DFT results

Calculations on HfSeTe (P3m1) with HSE06 (remark: doubtful) yield a computed smallest direct gap of 1.352 eV.
With HSE06, we obtain for GaScIn2N4 (Cm) (-2% biaxial strain in the (100) plane) a computed smallest direct gap of 2.889 eV, an energy relative to the unstrained cell of 13.89 meV/atom and a mean in-plane stress, positive in tension of -10.06 GPa.
Calculations on BaSWO6 (P3) with DD-r2SCANH yield a computed smallest direct gap of 6.125 eV.
Calculations on BeHgS2 (P-4m2) (-0.75% uniaxial strain along [001]) with DD-RSH-CAM yield a computed smallest direct gap of 2.321 eV.
Calculations on Cd5SSeTe3 (R3m) with LDA (remark: doubtful: the gap is so narrow that the bands may be crossed or inverted) yield a computed smallest direct gap of 0.036 eV.
With SCAN0, we obtain for GaAl5P3Sb3 (Pmm2) a computed smallest direct gap of 1.611 eV.
Calculations on Mg5S3Se2 (Cm) with HSE06 yield a computed smallest direct gap of 3.884 eV.
With HISS, we obtain for CuGa3As2Te2 (P-4m2) (+0.5% biaxial strain in the (110) plane) a computed smallest direct gap of 1.265 eV, an energy relative to the unstrained cell of 0.389 meV/atom and a mean in-plane stress, positive in tension of 0.514 GPa.
Calculations on Ba2HfS4 (I4/mmm) (-1.5% biaxial strain in the (001) plane) with HLE16 yield a computed smallest direct gap of 1.262 eV.
Calculations on CdZnSe2 (Pmn2_1) with r2SCAN yield a computed smallest direct gap of 1.331 eV. Measurements on CdZnSe2 (alloy, F-43m) find a band gap of 2.1 eV (experimental value quoted from Adachi's 2009 compilation).
Calculations on Cd2Si2P3Sb (C2) with GW (G₀W₀@HSE06) yield a computed smallest direct gap of 1.550 eV.
Calculations on Cd3ZnSe4 (Amm2) with r2SCAN yield a computed smallest direct gap of 1.093 eV.
Calculations on CdZn3SeTe3 (Amm2) with GLLB-SC yield a computed smallest direct gap of 1.562 eV.
Calculations on H (I4/mmm) (at 3 GPa) with HSE06+D3 yield a computed smallest direct gap of 10.26 eV. In experiments on H2 (P63/mmc) at ambient pressure, the band gap is 14.5 eV (vacuum-ultraviolet absorption).
Calculations on InAl3Se4 (P6_3mc) with LDA yield a computed smallest direct gap of 1.310 eV.
Calculations on NaBaTeF (P4/nmm) with r2SCAN+D3(BJ)-ATM yield a computed smallest direct gap of 3.243 eV.
Calculations on AuGaTe2 (I-42d) (+3.6% uniaxial strain along [110], other dimensions held) with r2SCAN (remark: doubtful: the gap is so narrow that the bands may be crossed or inverted) yield a computed smallest direct gap of 0.137 eV.
With DD-RSH-CAM+SOC, we obtain for CsClF6 (R-3) (+1.6% biaxial strain in the (0001) plane, other dimensions held) a computed smallest direct gap of 7.107 eV.
With OFR2, we obtain for γ-Si3N4 (+3.6% shear strain between [001] and [110]) a computed smallest direct gap of 3.004 eV. In the lab, unstrained Si3N4 (Fd-3m) shows a band gap of 4.85 eV (powder, soft X-ray emission and absorption).
Calculations on InAlPAs (R3m) (-0.5% biaxial strain in the (0001) plane) with HSE06 yield a computed smallest direct gap of 2.093 eV.
Calculations on Sn3SeS5 (P3m1) (+0.75% biaxial strain in the (0001) plane) with RS-DDH+SOC yield a computed smallest direct gap of 1.966 eV.
Calculations on SrO2 (Cmcm) with AM05 yield a computed smallest direct gap of 2.962 eV.
Calculations on Na2MgSnSe4 (I-4) with r2SCAN yield a computed smallest direct gap of 2.270 eV.
Calculations on Ag3TaSSe3 (R3m) (-2.25% biaxial strain in the (0001) plane, other dimensions held) with HSE06 yield a computed smallest direct gap of 2.976 eV.